Computed values

Within vdW-DF-cx, neutral Cd on the Zn site in Cd3O5Zn2 in R-3m (30-atom cell, from the pure elements) (remark: doubtful: it includes the strain energy of another functional's geometry) is found to have a defect formation energy of 0.76 eV.

Within HSE03, rutile F2Mn in P4_2/mnm (remark: not the ground state) is found to have a net moment of 1.67 μB per atom.

the Ge2PdPt (100) surface in Pmn2_1 (3.6 Å film) was studied in PBEsol, where its mean distance to the nearest neighbour equals 2.515 Å, its distance between the film's outermost nuclei equals 2.773 Å and its shortest distance between two atoms equals 2.515 Å.

GeO8Zr3 in I-42m was studied in PBE, where its volume equals 11.2 Å³ per atom. Experiment gives it a volume of 10.91 Å³/atom (diffraction).

Within PBE, BaHfO6SrTi in F-43m is found to have a mean electronic relative permittivity of 5.327, a long-wavelength refractive index (mean over directions) of 2.308 and a birefringence (extraordinary less ordinary index) of 0.000.

the C2IrY (010) surface in Amm2 (11.6 Å film) was studied in optB88-vdW, where its density of states within about 0.2 eV of the Fermi level equals 0.177 states/eV per atom.

Within LDA, the (11-20) surface of CuPt-ordered InGaSb2 in R3m (8.9 Å film) is found to have an ionization potential of 4.76 eV.

The (110) surface of Pb2Sn4Se3Te3 in P2/m (11.3 Å film) was studied in PBEsol, where its ionization potential equals 4.56 eV.

A 2D sheet of 2H-S2Sn in P-3m1 (1 layer) was studied in revTPSS, where its electron affinity equals 5.15 eV. Experiment gives S2Sn (P-3m1) an electron affinity of 4.2 eV.

the rhombohedral Sb (11-20) surface in R-3m (4.4 Å film) was studied in r2SCAN, where its work function equals 4.46 eV. Experimentally, Sb (R-3m) has a work function of 4.56 eV (approximate, photoelectric threshold).

3C-SiC in F-43m was studied in PBE, where its lattice constant a equals 4.379 Å, its density equals 3.171 g/cm³, its mean distance to the nearest neighbour equals 1.896 Å and its mean distance from C to its 4 nearest neighbours equals 1.896 Å. As measured, it has a = 4.358 Å (β) and a density of 3.22 g/cm³ (3C, 300 K).

A 2D sheet of As3H5O10 in P-1 (1 layer) was studied in rev-vdW-DF2, where its ionization potential equals 7.95 eV.

A 2D sheet of 1T-HfS2 (1 layer) was studied in PBE+D3(BJ), where its cleavage energy equals 0.40 J/m².

Within LDA, AlBeGaO4 in P2_1/m is found to have a volume of 10.5 Å³ per atom.

A neutral Ru-on-P antisite (site 1 of 6) in β-RuP4 in P-1 (30-atom cell) was studied in PBEsol, where its net spin moment of the cell equals 1 μB and its largest spin moment on one atom equals 0.379 μB.

Within PBE, neutral Sb on the In site (site 1 of 2) in GaIn2Sb3 in P3m1 (24-atom cell, from the pure elements) (remark: doubtful: it includes the strain energy of another functional's geometry) is found to have a defect formation energy of 1.59 eV.